| Formula | Symmetry | System | Theory | Remark | Highest-frequency Γ mode without LO–TO splitting [cm⁻¹] | experimental value |
|---|---|---|---|---|---|---|
| B19 PtTi | #51 | +2.25% shear deformation between [100] and [010] | MEAM (force field) | without LO-TO splitting | 303 | - |
| Mg6NTl2 | #225 | - | DFT-r2SCAN | without LO-TO splitting | 439 | - |
| AlCdGaSe3Te | #1 | +1.5% equibiaxial strain in (100) | DFT-r2SCAN | without LO-TO splitting | 352 | - |
| TiFeCoSi | F-43m | +1.5% biaxial strain in the (001) plane, other dimensions held | MACE-MPA-0 (machine-learned potential) | without LO-TO splitting | 331 | - |
| Fe5Hf | #216 | +3.6% strain along [110], no Poisson relaxation | DFT-r2SCAN | without LO-TO splitting | 385 | - |
| WSnO4 | Pnna | +0.5% biaxial strain in the (001) plane | PET-OMat-S (machine-learned potential) | without LO-TO splitting | 898 | unstrained WSnO4 (Pnna): highest zone-centre phonon = 778 cm⁻¹ (powder, micro-Raman spectroscopy) |
| Ni3Rh2 | #71 | -1.5% equibiaxial strain in (100) | DFT-PBEsol | without LO-TO splitting | 274 | - |
| GeO4Zr | #65 | +3% equibiaxial strain in (001) | GAM | without LO-TO splitting | 692 | unstrained GeO4Zr (I41/a): highest zone-centre phonon = 802 cm⁻¹ (powder, Raman spectroscopy) |
| EuAgSeF | P4/nmm | +3% uniaxial strain along [110] | DFT-PBEsol | without LO-TO splitting | 276 | - |
| GdPdZn2Al | Imm2 | - | HSEsol | without LO-TO splitting | 274 | - |
| Cs2I4InNa | #10 | - | DFT-r2SCAN | without LO-TO splitting | 105 | - |
| AlCHf2 MAX phase | - | - | DFT-r2SCAN | without LO-TO splitting | 601 | - |
| Mn2CoZn | P4mm | +1.5% biaxial strain in the (100) plane, other dimensions held | DFT-PBEsol | without LO-TO splitting | 274 | - |
| ordered BeS0.5Se0.5 | #122 | 10 GPa | DFT-r2SCAN | without LO-TO splitting | 695 | - |
| ordered In2As0.5P0.5Bi | #82 | - | DFT-PBEsol | without LO-TO splitting | 293 | - |
| CdSe | #136 | +2.4% shear deformation between [110] and [001] | DFT-r2SCAN | without LO-TO splitting | 191 | - |
| hcp Fe | #194 | +1.5% shear deformation between [0001] and [1-100] | DFT-PBEsol | without LO-TO splitting | 342 | - |
| TiV4W | #216 | - | MACE-MPA-0 (machine-learned potential) | without LO-TO splitting | 196 | - |
| Nb2Ti3Mn | R-3m | - | HSEsol | without LO-TO splitting | 341 | - |
| Ir2PdSi2 | #127 | - | SevenNet-0 (machine-learned potential) | without LO-TO splitting | 406 | - |
| BeSeTeZn | #160 | +3% axial strain in the [1-100] direction | DFT-PBEsol | without LO-TO splitting | 515 | - |
| AlCo3Ga2 | #123 | - | BEEF-vdW | without LO-TO splitting | 354 | - |
| BaCdIn3 | #119 | +2% axial strain in the [100] direction | PET-MAD-S 1.6 (machine-learned potential) | without LO-TO splitting | 157 | - |
| Al6AsP5 | #21 | +1.6% axial strain in the [010] direction | DFT-r2SCAN | without LO-TO splitting | 455 | - |
| H2I4KTl | #97 | - | DFT-PBEsol | doubtful: two programs disagree under PBEsol; without LO-TO splitting | 874 | - |
| AuPt | #187 | - | DFT-HSE06 | without LO-TO splitting | 133 | - |
| HfNiPtZn | #216 | +2% biaxial strain in (111), no Poisson relaxation | DFT-PBEsol | without LO-TO splitting | 166 | - |
| ordered VSe1.5Te0.5 | #187 | keeping the Mo2Se3Te lattice | HSE06+D3(BJ) | without LO-TO splitting | 386 | - |
| Al5Rh4Ru | #123 | - | DFT-PBEsol | without LO-TO splitting | 409 | - |
| ordered Ga0.8Al0.2P0.2Sb0.8 | #160 | - | SevenNet-0 (machine-learned potential) | without LO-TO splitting | 320 | - |
| NiO3Pb | #148 | - | HSEsol | without LO-TO splitting | 735 | - |
| B2 AlPd | - | - | optB88-vdW | without LO-TO splitting | 213 | - |